Computed values

| Compound | Symmetry | System | experiment | Theory | Remark | Result |
|---|---|---|---|---|---|---|
| NiCuAl2 | R3m | (11-20) surface, 4.1 Å film | - | DFT (PBEsol) | - | WF 4.35 eV |
| Sr2AlGeAs | P21/m | (100) facet, 14.6 Å thin film | - | HISS | - | CBM depth below vacuum 2.81 eV |
| Ag2SeO4 | Fddd | point defect Zn_{Ag}, 1 out of 8 | - | DFT (r2SCAN) | - | energy of substitution -0.85 eV |
| Mg2VRh5B2 | P4/mbm | Ti substituting for V, 1 in 4 | - | DFT (r2SCAN) | - | energy of substitution -1.04 eV |
| PbVO3Cl | Pnma | (001) facet, 10.7 Å thin film | - | DFT (PBEsol) | - | ionisation energy 7.24 eV |
| Ta3B4 | Immm | - | - | DFT (r2SCAN) | - | D(E) averaged from about 0.4 eV below to about 0.4 eV above E_F 0.260 states/eV per atom |
| ordered Mg0.2Zn0.8Pt | P4/mmm | - | - | hybrid DFT (HSE06) | - | D(E) averaged from about 0.2 eV below to about 0.2 eV above E_F 0.177 states/eV per atom |
| V5Ru2Fe | I4/mmm | (100) surface, 8.3 Å film | - | DFT (r2SCAN) | - | WF 4.79 eV |
| Nb2W3Mo4 | P-3m1 | (11-20) surface, 4.5 Å film | - | DFT (PBEsol) | - | D(E) averaged from about 0.2 eV below to about 0.2 eV above E_F 0.987 states/eV per atom |
| InBi | I4/m | - | - | PET-OMAD-S (machine-learned potential) | - | heat of formation 0.01 eV atom⁻¹ |
| RuNi2Ga3 | P4/mmm | - | - | BEEF-vdW | doubtful: it includes the strain energy of another functional's geometry | heat of formation -0.34 eV atom⁻¹ |
| layered LiMoO2 | R-3m | - | - | HSE12s | - | calculated band gap E_g 0.00 eV |
| InBiO2 | - | (10-10)-oriented film, thickness: approx. 9 Å, indexing: ordered cell, substitution: As for outermost Bi | - | rev-vdW-DF2 | - | D(E) averaged from about 0.2 eV below to about 0.2 eV above E_F 0.259 states/eV per atom |
| MnFe3PtNi3 | Imm2 | point defect Zn_{Ni} (site 2 of 3), 8.33% Zn doping | - | HSE12s | - | D(E) averaged from about 0.4 eV below to about 0.4 eV above E_F 0.279 states/eV per atom; near-E_F spin polarization -28.43 %; net spin magnetisation per cell 65.73 μB; largest single-site spin moment (m_max) 4.050 μB |
| ordered Ta0.25Nb0.75C | Pm-3m | neutral point defect V_{Nb}, 32 atoms per supercell | - | LAK | - | D(E) averaged from about 0.4 eV below to about 0.4 eV above E_F 0.325 states/eV per atom |
| Pb2HgSnTeSe3 | Pm | - | - | hybrid DFT (HSE06) | doubtful: the cells may differ in a second way, such as a distortion that only some of them made, so their differences needn't come from the stated change | calculated band gap E_g 0.00 eV |
| ordered Sr0.75Ca0.25Al2 | Cm | neutral point defect V_{Al} (site 2 of 4), 36 atoms per supercell | - | rev-vdW-DF2 | - | D(E) averaged from about 0.4 eV below to about 0.4 eV above E_F 0.501 states/eV per atom |
| Fe4RhPt | F-43m | neutral Rh-on-Pt antisite, 24-atom cell, from the pure elements | - | SevenNet-l3i5 (machine-learned potential) | - | defect formation energy 0.25 eV |
| Sr2SnO4 | P42/ncm | Lu substituting for Sn, 1 in 4 | undoped Sr2SnO4 (Cmce): optical gap 4.6 eV (roughly, at an unstated temperature, by optical absorption) | DFT (r2SCAN) | - | calculated largest energy gap near the Fermi level 3.279 eV; calculated gap between the highest occupied and lowest unoccupied levels 0.000 eV |
| C3N | Cmmm | neutral point defect V_{C} (site 1 of 2), 32-atom supercell, C-rich conditions | - | PET-OMat-S+D3(BJ) (machine-learned potential) | - | defect formation energy 7.51 eV |
| Mg2NiO4 | Imma | point defect Co_{Ni}, 1 out of 8 | - | DFT (PBEsol) | - | calculated gap between the highest occupied and lowest unoccupied levels 0.000 eV |
| V3Mo4 | I4/mmm | (100) surface, 4.6 Å film | - | DFT (PBEsol) | - | D(E) averaged from about 0.2 eV below to about 0.2 eV above E_F 1.229 states/eV per atom |
| CrNi4 | I4/m | (001) facet, 6.9 Å thin film | - | DFT (r2SCAN) | - | D(E) averaged from about 0.2 eV below to about 0.2 eV above E_F 1.392 states/eV per atom; near-E_F spin polarization -18.54 %; largest single-site spin moment (m_max) 3.681 μB |
| Au3Cu | Pmmn | - | - | DFT (r2SCAN) | - | lattice parameter a 4.688 Å; b-axis lattice constant 5.589 Å; cell parameter along the c axis 4.940 Å; ρ_calc 16.79 g/cm³; average nearest-neighbor distance 2.787 Å; minimum interatomic distance 2.781 Å |